1. ReFe3Si2 (space group P-3m1): r²SCAN heat of formation -0.18 eV per atom
2. titanium(III) oxide (Ti₂O₃) (space group C2/m): r2SCAN+U theoretical density 4.26 g cm⁻³, decomposition energy (negative if stable) 55 meV per atom [measured: Ti2O3 (hexagonal, R-3c): density = 4.6 g/cm³ (theoretical density)]
3. ilmenite sodium niobate: r2SCANh mean atomic volume 12.7 A^3/atom [measured: volume = 12.83 Å³/atom (diffraction)]
4. ordered BaTe₀.₅Se₁.₅ (space group Pc): r2SCAN+rVV10 theoretical density 5.09 g cm⁻³, cohesion energy 4.07 eV per atom
5. RbAuTe (space group Pnma): r2SCAN+rVV10 B0 16 GPa
6. Cs3AsO4 (space group I-42m): GGA-PBE net spin moment 0.00 μ_B/atom
7. CoAs2 (space group P21/c): r²SCAN net spin moment 0.00 μ_B/atom
8. Ca₂Mn₂NiSb₄ (space group P4mm): GGA-PBE theoretical density 5.83 g cm⁻³, decomposition energy (negative if stable) 42 meV per atom, cohesion energy 3.45 eV per atom, DOS(EF) 0.48 per eV per atom
9. KPb3 (space group Pm-3m): r²SCAN net spin moment 0.00 μ_B/atom
10. K₃NiSiO₅ (space group P1): r2SCAN+U heat of formation -2.03 eV per atom
11. Mn₂O₃F (space group Amm2): r2SCAN+U heat of formation -2.08 eV per atom
12. barium zirconium selenide (BaZrSe₃) (space group Pm3̄m): r2SCAN+rVV10 calculated band-gap energy 0.38 eV
13. KSnP (space group P63mc): the RPA on formation and cohesion (on PBEsol's orbitals) atomisation energy per atom within the random phase approximation (RPA) 2.88 eV per atom
14. Ti₂MoIr₃Ga₃ (space group P6₃/mcm): GGA-PBE theoretical density 12.10 g cm⁻³, decomposition energy (negative if stable) 51 meV per atom, cohesion energy 5.72 eV per atom, DOS(EF) 0.51 per eV per atom
15. YbCuGa₃ (space group C2/m): GGA-PBE mean atomic volume 18.5 A^3/atom [measured: volume = 18.91 Å³/atom (296 K, diffraction)]
16. Cs2Se (space group Fm-3m): rev-vdW-DF2 net spin moment 0.00 μ_B/atom
17. LiInSi₂N₄ (space group Pc): r²SCAN mean atomic volume 10.8 A^3/atom
18. Si₄B₂O₁₁ (space group C2): r2SCAN+rVV10 theoretical density 2.29 g cm⁻³, cohesion energy 6.56 eV per atom
19. Fr₅Cu₄O₉ (space group Immm): r²SCAN largest atomic magnetic moment 0.86 Bohr magnetons, net magnetization 0.00 T, E(lowest non-FM order) − E(FM) -94 meV per magnetic atom
20. NaScSe₂ (space group R3̄m): r2SCAN+rVV10 theoretical density 4.15 g cm⁻³, decomposition energy (negative if stable) -143 meV per atom, cohesion energy 4.54 eV per atom
21. sodium orthothioborate (Na₃BS₃) (space group P1̄): GGA-PBE B0 23 GPa
22. LiNiSnO4 (space group Imma): r²SCAN net spin moment 0.14 μ_B/atom
23. AgErTe₂ (space group P3m1): r2SCAN+rVV10 (remark: 4f moments left out) net spin moment 0.00 μ_B/atom
24. anti-Ruddlesden-Popper Na₄OI₂: HSE06, on r2SCAN's cells dE_g/dP (HSE06) 145.4 meV per GPa